Calculated properties

1. K4In2Si8O21 [P2_1/c]: r2SCAN B/G 1.56, compressional wave velocity 5.67 km s⁻¹, transverse sound velocity 3.33 km s⁻¹, mean sound speed 3.69 km s⁻¹, θ_D 450 K, amorphous limit of the lattice thermal conductivity 1.2 W/(m K)
2. Sc3AuGa2 [P4/mmm]: r2SCAN (remark: metallic, and in good metals electrons carry most of the heat) B/G 2.45, compressional wave velocity 4.56 km s⁻¹, transverse sound velocity 2.35 km s⁻¹, mean sound speed 2.63 km s⁻¹, θ_D 293 K, amorphous limit of the lattice thermal conductivity 0.72 W/(m K)
3. Er3CuSnS7 [P6_3]: r2SCAN B/G 2.13, compressional wave velocity 4.27 km s⁻¹, transverse sound velocity 2.29 km s⁻¹, mean sound speed 2.56 km s⁻¹, θ_D 277 K, amorphous limit of the lattice thermal conductivity 0.65 W/(m K)
4. NaVOF4·H2O [Pna2_1]: r2SCAN B/G 1.91, compressional wave velocity 3.62 km s⁻¹, transverse sound velocity 2.01 km s⁻¹, mean sound speed 2.24 km s⁻¹, θ_D 296 K, amorphous limit of the lattice thermal conductivity 0.84 W/(m K)
5. MnN [Pmmn]: r2SCAN (remark: metallic, and in good metals electrons carry most of the heat) B/G 3.07, compressional wave velocity 5.31 km s⁻¹, transverse sound velocity 2.53 km s⁻¹, mean sound speed 2.85 km s⁻¹, θ_D 374 K, amorphous limit of the lattice thermal conductivity 1.1 W/(m K)
6. ZnInMoO4 [Imma]: r2SCAN+U B/G 2.78, compressional wave velocity 6.05 km s⁻¹, transverse sound velocity 2.98 km s⁻¹, mean sound speed 3.35 km s⁻¹, θ_D 431 K, amorphous limit of the lattice thermal conductivity 1.3 W/(m K)
7. SrMgAuGa2 [Imm2]: r2SCAN (remark: metallic, and in good metals electrons carry most of the heat) B/G 1.94, compressional wave velocity 3.90 km s⁻¹, transverse sound velocity 2.15 km s⁻¹, mean sound speed 2.40 km s⁻¹, θ_D 255 K, amorphous limit of the lattice thermal conductivity 0.58 W/(m K)
8. Ti4V4Mo3 [C2/m]: r2SCAN (remark: metallic, and in good metals electrons carry most of the heat) B/G 2.89, compressional wave velocity 5.68 km s⁻¹, transverse sound velocity 2.76 km s⁻¹, mean sound speed 3.11 km s⁻¹, θ_D 373 K, amorphous limit of the lattice thermal conductivity 1.0 W/(m K)
9. Ba3Rh2HfO9 [P-3m1]: r2SCAN (remark: metallic, and in good metals electrons carry most of the heat) B/G 2.05, compressional wave velocity 6.05 km s⁻¹, transverse sound velocity 3.29 km s⁻¹, mean sound speed 3.67 km s⁻¹, θ_D 460 K, amorphous limit of the lattice thermal conductivity 1.2 W/(m K)
10. BaY2Ni4Ga2 [C2/m]: r2SCAN (remark: metallic, and in good metals electrons carry most of the heat) B/G 2.65, compressional wave velocity 4.33 km s⁻¹, transverse sound velocity 2.17 km s⁻¹, mean sound speed 2.44 km s⁻¹, θ_D 271 K, amorphous limit of the lattice thermal conductivity 0.68 W/(m K)
11. AuSn2 [Pbca]: r2SCAN (remark: metallic, and in good metals electrons carry most of the heat) B/G 2.70, compressional wave velocity 3.19 km s⁻¹, transverse sound velocity 1.59 km s⁻¹, mean sound speed 1.78 km s⁻¹, θ_D 182 K, amorphous limit of the lattice thermal conductivity 0.42 W/(m K)
12. Zr4TaRu5 [P4/mmm]: r2SCAN (remark: metallic, and in good metals electrons carry most of the heat) B/G 2.49, compressional wave velocity 5.53 km s⁻¹, transverse sound velocity 2.83 km s⁻¹, mean sound speed 3.17 km s⁻¹, θ_D 367 K, amorphous limit of the lattice thermal conductivity 0.94 W/(m K)
13. ordered Ba0.5Sr1.5Au [C2/m]: r2SCAN (remark: metallic, and in good metals electrons carry most of the heat) B/G 2.21, compressional wave velocity 2.39 km s⁻¹, transverse sound velocity 1.27 km s⁻¹, mean sound speed 1.42 km s⁻¹, θ_D 124 K, amorphous limit of the lattice thermal conductivity 0.24 W/(m K)
14. C14H26N2O10 [P1]: r2SCAN+rVV10 B/G 2.23, compressional wave velocity 4.41 km s⁻¹, transverse sound velocity 2.34 km s⁻¹, mean sound speed 2.61 km s⁻¹, θ_D 389 K, amorphous limit of the lattice thermal conductivity 1.3 W/(m K)
15. UO2(IO3)2 [P2_1/c]: r2SCAN B/G 1.33, compressional wave velocity 3.07 km s⁻¹, transverse sound velocity 1.88 km s⁻¹, mean sound speed 2.08 km s⁻¹, θ_D 244 K, amorphous limit of the lattice thermal conductivity 0.59 W/(m K)
16. MgGeP [P-3m1]: r2SCAN (remark: metallic, and in good metals electrons carry most of the heat) B/G 1.96, compressional wave velocity 5.68 km s⁻¹, transverse sound velocity 3.13 km s⁻¹, mean sound speed 3.49 km s⁻¹, θ_D 368 K, amorphous limit of the lattice thermal conductivity 0.83 W/(m K)
17. Ag2Mn3(P2O7)2 [P-1]: r2SCAN+U B/G 2.94, compressional wave velocity 5.75 km s⁻¹, transverse sound velocity 2.78 km s⁻¹, mean sound speed 3.13 km s⁻¹, θ_D 408 K, amorphous limit of the lattice thermal conductivity 1.2 W/(m K)
18. TaVCr [Imma]: r2SCAN (remark: metallic, and in good metals electrons carry most of the heat) B/G 2.37, compressional wave velocity 5.78 km s⁻¹, transverse sound velocity 3.00 km s⁻¹, mean sound speed 3.36 km s⁻¹, θ_D 412 K, amorphous limit of the lattice thermal conductivity 1.1 W/(m K)
19. C12H10Cl2N2O6 [P-1]: r2SCAN+rVV10 B/G 2.37, compressional wave velocity 4.37 km s⁻¹, transverse sound velocity 2.27 km s⁻¹, mean sound speed 2.54 km s⁻¹, θ_D 356 K, amorphous limit of the lattice thermal conductivity 1.1 W/(m K)
20. Sc3Pd4In [R-3m]: r2SCAN (remark: metallic, and in good metals electrons carry most of the heat) B/G 3.07, compressional wave velocity 4.74 km s⁻¹, transverse sound velocity 2.26 km s⁻¹, mean sound speed 2.54 km s⁻¹, θ_D 290 K, amorphous limit of the lattice thermal conductivity 0.76 W/(m K)
21. CdCl2-type MnCl2: r2SCAN+U+rVV10 B/G 1.87, compressional wave velocity 3.70 km s⁻¹, transverse sound velocity 2.07 km s⁻¹, mean sound speed 2.30 km s⁻¹, θ_D 241 K, amorphous limit of the lattice thermal conductivity 0.54 W/(m K); vs observed: Debye temperature = 324 K (calorimetric, from heat capacity using layer-lattice formula)
22. Sc2CuAu3 [P4mm]: r2SCAN (remark: metallic, and in good metals electrons carry most of the heat) B/G 2.49, compressional wave velocity 4.07 km s⁻¹, transverse sound velocity 2.08 km s⁻¹, mean sound speed 2.33 km s⁻¹, θ_D 267 K, amorphous limit of the lattice thermal conductivity 0.68 W/(m K)
23. Rb2HfF6 [P-3m1]: r2SCAN B/G 1.89, compressional wave velocity 3.10 km s⁻¹, transverse sound velocity 1.73 km s⁻¹, mean sound speed 1.92 km s⁻¹, θ_D 222 K, amorphous limit of the lattice thermal conductivity 0.55 W/(m K)
24. TaS2 [R-3m]: r2SCAN+rVV10 (remark: metallic, and in good metals electrons carry most of the heat) B/G 1.75, compressional wave velocity 3.54 km s⁻¹, transverse sound velocity 2.02 km s⁻¹, mean sound speed 2.24 km s⁻¹, θ_D 246 K, amorphous limit of the lattice thermal conductivity 0.57 W/(m K); vs observed: TaS2 (2H, CDW state, P63/mmc): Debye temperature = 249 K (single crystal, calorimetric, low-temperature specific heat)